Simulation summary

Formula; Space group; System; experiment; Functional; Remark; Result
L10 FePt; -; under uniaxial strain of +1% in the [100] direction; FePt (P4/mmm): ordered moment 2.8 μB (for Fe, by neutron diffraction, on a bulk sample); r2SCAN-L; -; "electronic density of states near the Fermi level (within about 0.2 eV) 0.665 states/eV per atom; ⟨vF⟩ 4.995 10⁵ m/s; degree of spin polarisation around EF -47.55 %; maximum local spin moment 3.038 μ_B; E_strain 0.427 meV atom⁻¹; stress along the uniaxial loading direction (positive for tension) 2.744 GPa"
In2SnS5; P1, #1; at the lattice parameters of In2SnSe5; -; HISS; -; calculated smallest valence-to-conduction band gap at the same k-point 2.978 eV
Zr3S2Se4; P-3m1; -1% biaxial strain in the (0001) plane; -; r2SCAN+D3(BJ); -; "E_strain 2.339 meV atom⁻¹; ⟨σ∥⟩ (tension positive) -1.549 GPa"
Na2InRhCl6; R3, #146; at the lattice parameters of Na2LiRhCl6; -; PBEsol; without LO-TO splitting; top zone-centre optical mode 258 1/cm